DFT results

formula & space group & system & theory & remark & result & expt. \\
\hline
Ba1 O2 S1 Ti1 & Pm & - & PBE & - & transverse speed of sound in a polycrystal 2.526 km/s; elastic Debye temperature 316.4 K & - \\
alpha-hafnium metal & - & +0.75% biaxial strain in the (10-10) plane & LDA & - & density of states within about 0.2 eV of the Fermi level 0.837 states/eV per atom; mean Fermi velocity 3.778 10⁵ m/s & - \\
Al4 Cd1 Cu1 O8 & F4̄3m & - & SevenNet-l3i5 (machine-learned potential) & - & lowest optical phonon at the zone centre (negative if imaginary) 136.5 cm⁻¹ & - \\
La1 O6 Rb1 Sn2 & P4/mmm & - & MACE-MPA-0 (machine-learned potential) & - & bulk modulus 141 GPa & - \\
Gd3 Ru4 Sc8 & Fm3̄m & - & PBE+U & - & formation energy -0.29 eV/atom & - \\
Sn2SSe3 & P-6m2 & on the lattice of W2SSe3 & LDA & - & density of states within about 0.4 eV of the Fermi level 0.586 states/eV per atom & - \\
aluminium nitride & - & -0.8% uniaxial strain along [0001] & PET-OMat-S (machine-learned potential) & - & energy relative to the unstrained cell 0.751 meV/atom; uniaxial stress, positive in tension -2.691 GPa & - \\
TiSnS4 & - & sheet & HSE03 & - & calculated smallest direct gap 1.353 eV & - \\
alpha-bismuth iron oxide & - & at 1.5 GPa & PBEsol+U & - & largest spin moment on one atom 4.172 μB & BiFeO3 (perovskite, R3c) at ambient pressure: ordered moment 3.7 μB (for Fe, neutron diffraction) \\
Cd1 F4 Zn1 & - & atomically thin sheet & PBE+U & - & electron affinity 4.68 eV & - \\
Fe11 V1 Y1 & Imm2 & - & PBE & - & largest spin moment on one atom 2.410 μB & - \\
Hf1 Pt1 Se4 & P2/m & +3% biaxial strain in the (100) plane & optB88-vdW & - & calculated band gap 0.00 eV & - \\
Ge2 Si1 Ta1 & P3m1 & - & PET-OMat-S (machine-learned potential) & without LO-TO splitting & highest zone-center phonon 353 cm-1 & - \\
beta′-ZnAg & Pm-3m & - & SevenNet-l3i5 (machine-learned potential) & - & elastic constant C11 88.81 GPa; elastic constant C12 95.39 GPa; elastic constant C44 19.02 GPa & C11 101.9 GPa (ultrasonic pulse-echo data of Matsuo 1980), C44 54.8 GPa (ultrasonic pulse-echo data of Matsuo 1980) \\
Nb₂CS MAX phase & - & - & PBE & - & density of states within about 0.2 eV of the Fermi level 0.416 states/eV per atom & - \\
Sn2S3Se & P3m1 & +1.5% biaxial strain in the (0001) plane, other dimensions held & PBE+D3(BJ) & - & mean distance to the nearest neighbour 2.631 Å; shortest distance from Se to its first shell of neighbours 2.707 Å; longest distance from Se to its first shell of neighbours 2.710 Å & - \\